DFT results

## ordered HgS<sub>0.2</sub>Se<sub>0.8</sub> [R3m], +2% uniaxial strain along [0001]
Stillinger-Weber (force field) results
cell volume per atom: 28 Å3/atom

## HfTaMoC3 [P-3m1], -2.25% uniaxial strain along [11-20]
DFT-r2SCAN results
strain averaged over the two transverse directions: 0.536 %

## Mo4SSeTe6 [P3m1, #156], uniaxial [11-20] strain of +0.75%
rev-vdW-DF2 results
computed electronic band gap: 0.0 eV

## InGaPAs [R3m], -1.5% biaxial strain in the (0001) plane
DFT-PBE results
strain perpendicular to the (0001) plane: 0.745 %

## KY<sub>2</sub>CuS<sub>4</sub> [Cmcm], +1% biaxial strain in the (001) plane, other dimensions held
DFT-PBE results
remark: doubtful: the differences between the cells may be largely numerical noise or rounding
conduction-band effective mass: 0.70 mₑ

## SnGe<sub>2</sub>SiO<sub>8</sub> [Cmm2]
DFT-PBEsol results
mass per unit volume: 6.011 g/cm^3
⟨d<sub>NN</sub>⟩: 1.851 Å

## Cd4TiCaSb4 [P2/m, monoclinic], uniaxial [010] strain of +1.2%
PET-OMat-S (machine-learned potential) results
strain-induced change in total energy: 0.354 meV per atom
longitudinal stress in uniaxial tension (+) or compression (−): 0.294 GPa

## ZrMoCN [P3m1]
DFT-PBEsol results
remark: without LO-TO splitting
maximum zone-center phonon frequency (no LO-TO splitting): 634 cm^-1

## Pb<sub>3</sub>ZrHf<sub>2</sub>O<sub>9</sub> [P4/mmm]
DFT (LDA) results
computed electronic band gap: 2.4 eV

## ThCu<sub>2</sub>Si<sub>2</sub> [P4/nmm]
optB88-vdW results
D(E) averaged from about 0.2 eV below to about 0.2 eV above E<sub>F</sub>: 0.284 states/eV per atom

## Sn3Sb [Pmmm]
DFT-PBE results
remark: doubtful
⟨v<sub>F</sub>⟩: 9.261 10⁵ m/s

## In<sub>2</sub>Al<sub>4</sub>NSb<sub>5</sub> [P3m1], at 4.5 GPa
DFT (LDA) results
D(E) averaged from about 0.4 eV below to about 0.4 eV above E<sub>F</sub>: 0.147 states/eV per atom

## Co<sub>5</sub>PdNi<sub>4</sub> [P3m1], -0.75% biaxial strain in the (0001) plane
SevenNet-0 (machine-learned potential) results
strain-induced change in total energy: 1.589 meV per atom
average in-plane normal stress (+ tensile, − compressive): -2.987 GPa

## w-BN [P63mc]
GW (G0W0 from LDA) results
computed E<sub>g</sub> (direct): 10.34 eV
measured: BN (hexagonal (layered), P63/mmc): smallest direct gap = 6.42 eV (film, 300 K, photocurrent excitation spectroscopy)

## B2 NiMn [Pm-3m]
DFT-PBE results
mass per unit volume: 7.589 g/cm^3
⟨d<sub>NN</sub>⟩: 2.528 Å
length of lattice vector a: 2.919 Å
⟨d⟩ from the Mn site to its 8 NNs: 2.528 Å
measured: a = 2.97 Å (β, cubic, powder, precipitate isolated from aged Fe-Ni-Mn martensite, X-ray diffraction)

## Na<sub>3</sub>Cl<sub>2</sub>I [P-3m1], +2.4% biaxial strain in the (0001) plane, other dimensions held
DFT-PBE results
frequency of the lowest Γ-point optical mode (negative values denote imaginary frequencies): 50.90 cm^-1
average electronic part of the relative permittivity: 2.781

## Al2PSb [R3m]
DFT-r2SCAN results
computed E<sub>g</sub> (direct): 0.842 eV

## ZnSnO<sub>2</sub> [P4mm]
B3LYP results
computed E<sub>g</sub> (direct): 3.200 eV

## MgZn<sub>4</sub>SeTe<sub>4</sub> [Imm2], +2.4% uniaxial strain along [001]
PET-MAD-S 1.6+D3(BJ) (machine-learned potential) results
cell volume per atom: 28 Å3/atom

## CuAl2-type chromium diantimonide, spins ferromagnetic
MS2 results
D(E) averaged from about 0.4 eV below to about 0.4 eV above E<sub>F</sub>: 0.658 states/eV per atom
spin polarisation near the Fermi level: 11.13 %
largest atomic spin magnetic moment: 2.877 μB
measured: CrSb2 (marcasite/loellingite type, Pnnm): ordered moment = 1.94 μB (for Cr, 4 K, neutron diffraction)

## Mn<sub>3</sub>InC [Pm-3m]
DFT-PBEsol results
mass per unit volume: 8.423 g/cm^3
⟨d<sub>NN</sub>⟩: 2.090 Å
length of lattice vector a: 3.860 Å
⟨d⟩ from the Mn site to its 2 NNs: 1.930 Å
measured: a = 3.997 Å (room-temperature powder XRD)

## ordered GaP<sub>0.5</sub>As<sub>0.5</sub> [P3m1]
HSE03 results
computed E<sub>g</sub> (direct): 1.342 eV
measured: GaP0.5As0.5 (alloy, F-43m): smallest direct gap = 2.04 eV (polycrystal, 1e+17 carriers per cm³, 300 K, electroreflectance)

## SiO<sub>2</sub> (silica) [Ima2], +2% biaxial strain in the (001) plane, other dimensions held
HSEsol results
computed electronic band gap: 7.4 eV
measured: unstrained SiO2 (phase not stated): band gap = 9.0 eV (indirect)

## Sn<sub>6</sub>SSe<sub>2</sub>Te<sub>3</sub> [C2/m]
rSCAN results
remark: doubtful: it includes the strain energy of another functional's geometry
E<sub>f</sub>: -0.3 eV/atom

## Cd<sub>2</sub>HgZnS<sub>4</sub> [P3m1], -0.8% biaxial strain in the (0001) plane
DFT-r2SCAN results
cell volume per atom: 24 Å3/atom

## NaSbO<sub>3</sub> (sodium antimonate) [R3c]
DFT (LDA) results
conduction-band effective mass: 0.50 mₑ

## ordered ZnS<sub>0.2</sub>Te<sub>0.8</sub> [R3m]
Stillinger-Weber (force field) results
second-order elastic constant C<sub>44</sub>: 23.14 GPa

## In<sub>4</sub>BSc<sub>3</sub>N<sub>8</sub> [P3m1]
PET-OMat-S (machine-learned potential) results
cell volume per atom: 14 Å3/atom

## Pt<sub>3</sub>SSe<sub>5</sub> [P3m1]
optB88-vdW results
E<sub>f</sub>: -0.4 eV/atom

## Cd<sub>3</sub>Ga<sub>2</sub>SnO<sub>8</sub> [Cm], +2% biaxial strain in the (100) plane
MACE-MPA-0 (machine-learned potential) results
strain-induced change in total energy: 5.811 meV per atom
average in-plane normal stress (+ tensile, − compressive): 3.358 GPa

## tausonite (STO), -4.5% uniaxial strain along [111]
DFT (LDA) results
strain-induced change in total energy: 23.48 meV per atom
longitudinal stress in uniaxial tension (+) or compression (−): -14.41 GPa

## Na<sub>3</sub>Li<sub>2</sub>CoO<sub>4</sub> [Pmn2<sub>1</sub>]
PBE+U results
length of lattice vector a: 7.591 Å
b: 5.449 Å
lattice constant c: 5.781 Å